Compound	Symmetry	System	observed	Functional	Remark	Result
Ga2SnSi3O11	P1	-	-	HSE06+D3(BJ)	-	bulk modulus B 50 GPa
Pt3TeS2Se3	P3m1	-	-	r²SCAN+rVV10	doubtful: it includes the strain energy of another functional's geometry	E$_{form}$ -0.43 eV atom⁻¹
Z-phase CrNTa	P4/nmm, no. 129	-	-	hybrid DFT (HSE06)	without LO-TO splitting	maximum zone-center phonon frequency (no LO-TO splitting) 614 cm-1
BiNa$_{3}$S$_{4}$	I-42m, no. 121	-	-	hybrid DFT (HSE06)	-	theoretical energy band gap 2.40 eV
BaHN	Pnma, no. 62	-	-	vdW-DF-cx	-	V/N 17.0 Å^3/atom
AgAuInY	F-43m, no. 216	-	-	mBEEF	doubtful	mean magnitude of the group velocity on the Fermi surface 8.008 10⁵ m/s
AlN$_{3}$W	P2$_{1}$/m, no. 11	-	-	MS0	-	V/N 13.3 Å^3/atom
Cl$_{4}$Sn	C2/c, no. 15	pressurized to 3 GPa	-	B3PW91	-	theoretical lowest direct bandgap 4.657 eV
AgIn$_{2}$NaS$_{2}$Te$_{2}$	C2, no. 5	-	-	MACE-MPA-0+D3(BJ) (machine-learned potential)	-	frequency of the lowest Γ-point optical mode (negative values denote imaginary frequencies) 31.98 cm-1
CHf$_{2}$Mg	P6$_{3}$/mmc, no. 194	-	-	MACE-MPA-0 (machine-learned potential)	-	elastic constant C$_{44}$ 28.37 GPa; ν (Hill average) 0.307
BrClI$_{2}$K$_{2}$Mg	Immm, no. 71	-	-	SevenNet-0 (machine-learned potential)	-	E$_{form}$ -1.67 eV atom⁻¹
CsRbSc$_{2}$Se$_{4}$	P-6m2, no. 187	-	-	DFT (r2SCAN)	without LO-TO splitting	maximum zone-center phonon frequency (no LO-TO splitting) 289 cm-1
AlOPSe$_{2}$Te	P1, no. 1	-	-	hybrid DFT (HSE06)	-	E$_{form}$ -0.84 eV atom⁻¹
F$_{6}$NiZr	R-3, no. 148	-	-	DFT-PBEsol	-	frequency of the lowest Γ-point optical mode (negative values denote imaginary frequencies) 37.14 cm-1
S$_{2}$Sn	Pbcn, no. 60	-	S2Sn (P-3m1): highest zone-centre phonon = 339 cm⁻¹ (single crystal, room-temperature far-infrared reflectivity)	DFT-PBEsol	without LO-TO splitting	maximum zone-center phonon frequency (no LO-TO splitting) 337 cm-1
AsGe$_{4}$Li$_{4}$P$_{3}$	R3m, no. 160	-	-	DFT-PBEsol	-	elastic constant C$_{33}$ 35.60 GPa; elastic constant C$_{44}$ 18.47 GPa; maximum phonon frequency at Γ (simulation cell) 365.7 cm-1; ν (Hill average) 0.219; polycrystalline longitudinal sound velocity 4.489 km/s; polycrystalline shear wave velocity 2.692 km/s